Calculated properties

Formula & Symmetry & System & Functional & Remark & Result & lab value \\
\hline
PbGe$_2$SiS$_5$ & No. 8 & - & DFT (PBE) & - & theoretical band gap 0.62 eV & - \\
CdPbP$_2$ & No. 160 & - & PET-MAD-S 1.6 (machine-learned potential) & - & lowest optical phonon at the zone centre (negative if imaginary) 40.94 cm⁻¹ & - \\
Ag$_3$Cu$_3$Sn$_2$ & No. 6 & - & PW91 & - & density of states within about 0.2 eV of the Fermi level 0.290 states/eV per atom & - \\
Hg3SSeTe & P3m1 & - & DFT (PBE) & without LO-TO splitting & highest zone-center phonon frequency 229 cm-1 & - \\
Nb$_3$VO$_8$ & No. 65 & - & DFT (PBEsol) & not the ground state; doubtful: differences from other cells or methods may come from unequal k-meshes, smearings or other settings & largest spin moment on one atom 1.435 μB & - \\
wurtzite AlAs & P63mc & -2% biaxial strain in the (10-10) plane & AM05 & - & energy relative to the unstrained cell 8.380 meV/atom; mean in-plane stress, positive in tension -2.961 GPa & - \\
YInN$_2$ & No. 166 & - & rev-vdW-DF2 & - & formation energy -0.93 eV/atom & - \\
Sc$_2$GaN$_3$ & No. 164 & - & DFT (PBEsol) & - & lattice constant a 3.128 Å; lattice constant c 7.503 Å; density 5.267 g/cm³; mean distance to the nearest neighbour 2.185 Å; shortest distance from N to its first shell of neighbours 2.157 Å; longest distance from N to its first shell of neighbours 2.227 Å & - \\
AgPAsI & No. 25 & - & HSEsol & - & theoretical band gap 0.00 eV & - \\
ordered Zr$_{0.75}$Ti$_{0.25}$O$_2$ & No. 38 & under uniaxial strain of -1.5% in the [100] direction, other dimensions fixed & optB88-vdW & doubtful & hole mass (harmonic mean over directions) 1.671 m_e & - \\
MgCdZnO$_3$ & No. 44 & -3% axial strain in the [100] direction & MACE-MPA-0 (machine-learned potential) & - & volume 13.6 Å³/atom & - \\
ordered Hf$_{0.5}$Zr$_{0.5}$ & No. 187 & - & MACE-MPA-0 (machine-learned potential) & without LO-TO splitting & highest zone-center phonon frequency 82 cm-1 & - \\
CaMgSi & Pnma & -1.5% biaxial strain in the (001) plane & DFT (PBEsol) & - & lattice constant a 7.280 Å; lattice constant b 4.340 Å; lattice constant c 8.306 Å; density 2.340 g/cm³; mean distance to the nearest neighbour 2.827 Å; shortest distance from Ca to its first shell of neighbours 3.062 Å & CaMgSi (Pnma): a = 7.482, b = 4.432, c = 8.313 Å (on the paper's own axes) \\
NbWS$_4$ & - & 2D sheet, in-plane strain: +2%, biaxial & rSCAN & - & work function 6.16 eV & - \\
ordered SnS$_{1.25}$Se$_{0.75}$ & No. 6 & - & PBE+D3(BJ) & - & density 5.094 g/cm³; mean distance to the nearest neighbour 2.622 Å; lattice constant a 6.456 Å; lattice constant b 3.734 Å; lattice constant c 11.79 Å; β of the conventional cell 90.22 ° & - \\
MgAg$_2$In & No. 225 & -1.5% axial strain in the [111] direction & PBE+D3 & doubtful: the k-mesh, or the interpolation on it, may be too coarse & density of states within about 0.2 eV of the Fermi level 0.206 states/eV per atom; mean Fermi velocity 14.37 10⁵ m/s & - \\